Computed values

La4In2O (I4/mmm) / DFT-r2SCAN / formation energy from the elements: -1.25 eV atom⁻¹
Y3Sc7 (C2/m) / SG4 (remark: doubtful: it includes the strain energy of another functional's geometry) / formation energy from the elements: 0.07 eV atom⁻¹
TaVO5 (Pnma) / r2SCAN+rVV10 (remark: doubtful: it includes the strain energy of another functional's geometry) / formation energy from the elements: -2.83 eV atom⁻¹
Ni2BiS (Pmma) / r2SCAN+rVV10 / formation energy from the elements: -0.28 eV atom⁻¹
tiemannite (HgSe) / MS-B86bl / formation energy from the elements: -0.18 eV atom⁻¹; vs experimental value: formation enthalpy = -58 kJ/mol (α, 298 K, average of high-temperature measurements, third law vapour pressure)
PdPtSe4 (P21/c) / MACE-MPA-0 (machine-learned potential) / formation energy from the elements: -0.25 eV atom⁻¹
Ag6SiSO8 (I41/amd) / DFT-HSE06 (remark: doubtful: it includes the strain energy of another functional's geometry) / formation energy from the elements: -1.03 eV atom⁻¹
Nb4W2Mo3 (P-3m1) / MACE-MPA-0 (machine-learned potential) / formation energy from the elements: -0.08 eV atom⁻¹
OsAl2 (I4/mmm) / DFT-r2SCAN / formation energy from the elements: -0.66 eV atom⁻¹
Rb2ZrBr5Cl (I4mm) / MS1 / formation energy from the elements: -1.85 eV atom⁻¹
Ca2ZnN2 (I4/mmm) / vdW-DF-cx (remark: doubtful: it includes the strain energy of another functional's geometry) / formation energy from the elements: -0.86 eV atom⁻¹; vs experimental value: formation enthalpy = -378.9 kJ/mol (powder, high-temperature oxide melt drop solution calorimetry)
TaAg5Pt3 (Imm2) / PET-OMAD-S (machine-learned potential) / formation energy from the elements: -0.10 eV atom⁻¹
ScCoBN (P4/nmm) / DFT-r2SCAN / formation energy from the elements: -1.18 eV atom⁻¹
Zr2InGa2 (P4/mbm) / DFT-r2SCAN / formation energy from the elements: -0.58 eV atom⁻¹
Zr2MoAu (P4/mmm) / optB88-vdW (remark: doubtful: it includes the strain energy of another functional's geometry) / formation energy from the elements: -0.41 eV atom⁻¹
TiBi4 (C2/c) / PET-MAD-S 1.6 (machine-learned potential) / formation energy from the elements: -0.01 eV atom⁻¹